Calculated properties

Calculations on InCoI3 in C2/m with r2SCAN+rVV10 yield a volume of 37.6 Å³/atom.
Calculations on zinc carbodiimide in R-3m with WC yield a volume of 10.6 Å³/atom. As measured, ZnCN2 (I-42d) has a volume of 13.16 Å³/atom (293 K, diffraction).
With r²SCAN, we obtain for Hf2Ir3Ni3 in Pmmm (under biaxial strain of +1.5% in the (010) plane) a volume of 14.3 Å³/atom.
Calculations on Cr7Ge in I4/mmm with PBEsol (remark: doubtful) yield a volume of 11.5 Å³/atom.
With r²SCAN, we obtain for Ta2Nb3Pd in Cmmm a volume of 17.4 Å³/atom.
With SevenNet-0 (machine-learned potential), we obtain for Ba2CoB2O6 in R-3m a volume of 13.0 Å³/atom.
Calculations on Ti2TaMoC3 in P-1 with HSE06 yield a volume of 11.6 Å³/atom.
With LDA, we obtain for SnGeSSe in Pm a volume of 22.5 Å³/atom.
With HSE06+D3, we obtain for tetraiodogermane in I-42m (P = 6 GPa) a volume of 32.2 Å³/atom. Measurements on GeI4 (Pa-3) at ambient pressure find a volume of 42.02 Å³/atom (diffraction).
With PBEsol, we obtain for bismuth orthoniobate in Cmc2_1 (uniaxial strain ε = +1% along [100]) a volume of 13.7 Å³/atom. Experiment gives unstrained BiNbO4 (P-1) a volume of 13.55 Å³/atom (diffraction).
With Stillinger-Weber (force field), we obtain for Cd3Hg2Se4Te in R3m a volume of 29.0 Å³/atom.
Calculations on C8H6F3NO in P-1 (P = 4.5 GPa) with HSE06+D3(BJ) yield a volume of 8.1 Å³/atom. Experimentally, C8H6F3NO (P-1) at ambient pressure has a volume of 10.30 Å³/atom (150 K, diffraction).
With r2SCAN+rVV10+SOC, we obtain for potassium monouranate in I4/mmm (under biaxial strain of +2% in the (100) plane) a volume of 18.0 Å³/atom. In experiments on unstrained K2UO4 (I4/mmm), the volume is 17.62 Å³/atom (diffraction).
With PBEsol, we obtain for SrMg2Cu in Cmcm a volume of 24.4 Å³/atom.
Calculations on Co4Ag in R-3m with r²SCAN yield a volume of 12.2 Å³/atom.
With PET-OMAD-S (machine-learned potential), we obtain for Pd8Sn2Bi in C2/m (+1.6% uniaxial strain along [100]) a volume of 16.5 Å³/atom.
With PET-OMat-S (machine-learned potential), we obtain for Co2AuCu2In in P3m1 a volume of 14.0 Å³/atom.
With r²SCAN, we obtain for MgScBi in P4/nmm a volume of 25.5 Å³/atom.
Calculations on TiZrTaSe6 in P3m1 with BEEF-vdW yield a volume of 25.1 Å³/atom.
Calculations on Yb2CN2O2 in P-3m1 with SevenNet-0 (machine-learned potential) yield a volume of 14.5 Å³/atom.
Calculations on Ti6In2O in Fm-3m with MACE-MPA-0 (machine-learned potential) yield a volume of 16.3 Å³/atom.
With MACE-MPA-0 (machine-learned potential), we obtain for Ta3CrW2C3 in P3m1 a volume of 12.7 Å³/atom.
Calculations on zinc metaborate in I4/m with r2SCAN+D3(BJ) yield a volume of 9.3 Å³/atom.
Calculations on zirconium(IV) oxide in Pnma with r2SCAN+rVV10 yield a volume of 21.2 Å³/atom. Experimentally, ZrO2 (P21/c) has a volume of 11.74 Å³/atom (diffraction).